DFT results

With PBEsol+U, we obtain for tetragonal ordered NdIn0.5Al0.5 (No. 123) a volume of 29.0 Å³/atom. Calculations on trigonal MnCuNaTeSe (No. 156) ((2,2) superlattice) with DFT-HSE06 yield a volume of 23.9 Å³/atom. Calculations on orthorhombic ordered BaGa3Si0.5Ge0.5 (No. 39) ((2,2) superlattice) with DFT-PBEsol yield a volume of 22.0 Å³/atom. With DFT-r2SCAN, we obtain for hexagonal GaPt2Zr (No. 194) a volume of 17.2 Å³/atom. Calculations on tetragonal ordered Zn0.5Cd0.5S0.5Se0.25Te0.25 (No. 81) ((2,2) superlattice) with Stillinger-Weber (force field) yield a volume of 25.1 Å³/atom. With DFT-PBEsol, we obtain for orthorhombic V2HfAs (No. 63) a volume of 15.5 Å³/atom. Calculations on orthorhombic nickel monosilicide (No. 59) with PET-OMat-S (machine-learned potential) yield a volume of 11.6 Å³/atom. As measured, NiSi (Pnma) has a volume of 12.15 Å³/atom (diffraction). With DFT (LDA), we obtain for MnCr (Pm-3m) (1 + 1 superlattice) a volume of 10.5 Å³/atom. With DFT-PBEsol, we obtain for tetragonal ZnCo2Si (No. 123) a volume of 10.8 Å³/atom. Calculations on cubic potassium niobium oxide (No. 221) with DFT-r2SCAN yield a volume of 12.8 Å³/atom. In experiments on KNbO3 (P4mm), the volume is 12.98 Å³/atom (diffraction). Calculations on rhombohedral Al2GaInN3P (No. 160) ((1,1) superlattice) with DFT-PBEsol yield a volume of 13.8 Å³/atom. Calculations on orthorhombic AuPd3Ni2 (No. 65) with PET-OMat-S (machine-learned potential) yield a volume of 14.4 Å³/atom.